Simulation summary

crystal & symmetry & method & volume [Å³ per atom] & lab value \\
\hline
HfZrTi2S8 & P3m1 & optB88-vdW & 21.0 & - \\
caesium tetrachloropalladate(II) (Cs$_2$PdCl$_4$) & P4/mmm, No. 123 & GGA-PBE & 39.2 & volume = 36.76 Å³/atom (diffraction) \\